{"compound": "rhombohedral N4 Ti3 Zr1", "space_group": "R3̄m", "method": "r²SCAN", "enthalpy of formation [eV/atom]": -1.90}
{"compound": "Ni2MnIn", "space_group": "Fm-3m", "experimental value": "formation enthalpy -97.99 kJ/mol (298 K, direct reaction calorimetry)", "method": "r²SCAN", "enthalpy of formation [eV/atom]": -0.21}
{"compound": "LiYSn", "space_group": "P-62m", "method": "r²SCAN", "enthalpy of formation [eV/atom]": -0.76}
{"compound": "orthorhombic Ba1 Cu1 Se3 Y1", "space_group": "Cmcm", "method": "HSE", "enthalpy of formation [eV/atom]": -1.83}
{"compound": "hexagonal S1 Sb3 Zr5", "space_group": "P6₃/mcm", "method": "r²SCAN", "enthalpy of formation [eV/atom]": -1.06}
{"compound": "BaSrNBr", "space_group": "R-3m", "method": "HSE", "enthalpy of formation [eV/atom]": -1.31}
{"compound": "cubic Bi1 Ni1 Se1", "space_group": "P2₁3", "method": "r²SCAN", "enthalpy of formation [eV/atom]": -0.25}
{"compound": "La2O", "space_group": "R-3m", "method": "rev-vdW-DF2", "enthalpy of formation [eV/atom]": -1.82}